Computed values

At the r2SCAN+D3(BJ) level, a freestanding sheet of Bi2Sb2SeTe5 in C2/m, No. 12 (3 ML) shows a calculated direct band gap of 0.502 eV.
At the LDA level, a neutral vacant Ag site in chalcopyrite AgGaS2 (32-atom host supercell, chemical potentials taken from the elemental phases) (remark: doubtful: it includes the strain energy of another functional's geometry) shows an energy of formation of 1.26 eV.
At the PBEsol level, ZrN(10-10) in P6_3/mmc, No. 194 (8.2-Å-thick slab) shows a surface energy of 1.75 J/m².
At the PBE level, W2MoSi6 in C222, No. 21 (remark: doubtful: it includes the strain energy of another functional's geometry) shows a formation energy per atom of -0.33 eV atom⁻¹.
At the PBE level, GdRuPdSi2(100) in I-4m2, No. 119 (6.1-Å-thick slab) (remark: doubtful) shows a D(E) averaged from about 0.2 eV below to about 0.2 eV above E_F of 0.696 states/eV per atom and a spin polarization P close to the Fermi level of -10.01 %.
At the LDA+SOC level, a freestanding sheet of 3R-MoSe2 (layer count 1) shows a calculated direct band gap of 1.429 eV. Experiment gives bulk MoSe2 (P63/mmc) a smallest direct gap of 1.54 eV (spectroscopic ellipsometry).
At the LDA level, ordered InP0.5As0.5(11-20) in R3m, No. 160 (4.3-Å-thick slab) (remark: doubtful: it includes the strain energy of another functional's geometry) shows a surface energy of 0.60 J/m².
According to PBE, a neutral vacant P site in LaZnPO in Pmmn, No. 59 (biaxially strained by +0.5% in the (100) plane (ordered-cell indices), supercell of 32 atoms, chemical potentials of the pure elements) has an energy of formation of 2.21 eV.
At the PET-OMAD-S (machine-learned potential) level, CdHg5Zn2S4Se4 in Amm2, No. 38 shows a cell volume per atom of 25.2 Å³ per atom.
At the rVV10 level, a neutral vacant Te site (site 5 of 5) in Mo4S2SeTe5 in Pm, No. 6 (24 atoms/cell) shows a calculated energy gap between occupied and unoccupied states of 0.075 eV.
According to PBEsol, SrPtZnGa(11-20) in R3m, No. 160 (10.9-Å-thick slab) has an average nearest-neighbour interatomic distance of 2.654 angstrom, a height difference between the highest and lowest nuclei in the film of 9.165 angstrom and a minimum distance between any two atoms of 2.460 angstrom.
According to revPBE, a neutral vacant Si site (site 3 of 10) in GeSi5 in P3m1, No. 156 (48-atom cell, Si-rich growth conditions) (remark: doubtful: it includes the strain energy of another functional's geometry) has an energy of formation of 2.76 eV.
At the PBEsol level, a neutral Si interstitial in orthorhombic PtSi in Pnma (32-atom cell) shows a D(E) averaged from about 0.4 eV below to about 0.4 eV above E_F of 0.326 states/eV per atom.
At the LDA level, HfNbO4(010) in Pmmn, No. 59 (3.6-Å-thick slab) shows a D(E) averaged from about 0.2 eV below to about 0.2 eV above E_F of 0.216 states/eV per atom.
According to PBE0+D3(BJ), C substituting for N (next to 1 In and 3 Sc) in ScInN2 in Pmn21 (1 in 16) has a calculated largest energy gap near the Fermi level of 2.498 eV, a calculated energy gap between occupied and unoccupied states of 2.498 eV, a net spin magnetisation per cell of 1 μB and a maximum atom-resolved spin moment of 0.514 μB.
According to PET-MAD-S 1.6 (machine-learned potential), a neutral Ge antisite on the Sn site (site 2 of 3) in Sn5Ge7 in C2, No. 5 (24-atom cell, Sn-rich growth conditions) has an energy of formation of -0.27 eV.
At the PBE level, TiMo3C2N2 in P-3m1 shows a D(E) averaged from about 0.4 eV below to about 0.4 eV above E_F of 0.338 states/eV per atom.
At the r²SCAN level, PdTeSe(010) in P2_1/c, No. 14 (12.8-Å-thick slab) shows an electron work function of 4.94 eV.
At the PBEsol level, a neutral vacant Ge site (next to 1 S and 2 Se) in a sheet of ordered GeS0.5Se0.5 (32 atoms/cell) (remark: doubtful) shows an electron work function of 4.90 eV.
At the PBEsol level, CoCu in P63/mmc shows a total magnetic moment per atom of 0.77 μB per atom.
At the PBEsol level, Heusler ZrCo2Sn in Fm-3m, No. 225 shows a cell volume per atom of 14.9 Å³ per atom. When it is measured, the volume is 15.13 Å³/atom (diffraction).
At the WC level, InGa2P3(110) in Cmc2_1, No. 36 (11.6-Å-thick slab) shows a CBM depth below vacuum of 3.88 eV.
At the HSE06 level, a neutral Ge-on-Si antisite in Ge3SiO8 in C2/m (48-atom cell) shows a calculated largest energy gap near the Fermi level of 4.420 eV and a calculated energy gap between occupied and unoccupied states of 4.420 eV.
According to SevenNet-l3i5 (machine-learned potential), AuMg in R-3m, No. 166 has a cell volume per atom of 18.1 Å³ per atom. Measurements on AuMg (Pm-3m) find a volume of 17.48 Å³/atom (diffraction).
At the PBEsol level, ordered MoAs0.5P0.5(100) in Pmn2_1, No. 31 (9.8-Å-thick slab) shows a surface energy of 2.03 J/m².
At the PBE level, a (001)-cut slab of ordered In0.5Ga0.5Bi (about 15 Å thick, with antimony in place of the outermost bismuth) shows an electron work function of 4.79 eV.
According to PBE+D3(BJ), TiMoS2Se2 in P3m1, No. 156 has a D(E) averaged from about 0.4 eV below to about 0.4 eV above E_F of 0.273 states/eV per atom.
At the PBE level, a freestanding sheet of BiSbSe3 shows an ionization potential of 5.74 eV.
According to PBEsol, ZnIn2Se4 in Aem2, No. 39 has a cell volume per atom of 26.5 Å³ per atom. Measurements on ZnIn2Se4 (I-4) find a volume of 26.60 Å³/atom (diffraction).
According to optB88-vdW, MnBi2Te4 in R-3m, No. 166 has a total magnetic moment per atom of 0.71 μB per atom.
According to PBE+D3(BJ), a (0001)-cut slab of SiO2 (~7 Å thick) has a CBM depth below vacuum of 4.81 eV.
According to rev-vdW-DF2, a neutral Si-on-Hf antisite in HfTiSi4 in Amm2 (30-atom cell) has a D(E) averaged from about 0.4 eV below to about 0.4 eV above E_F of 0.285 states/eV per atom.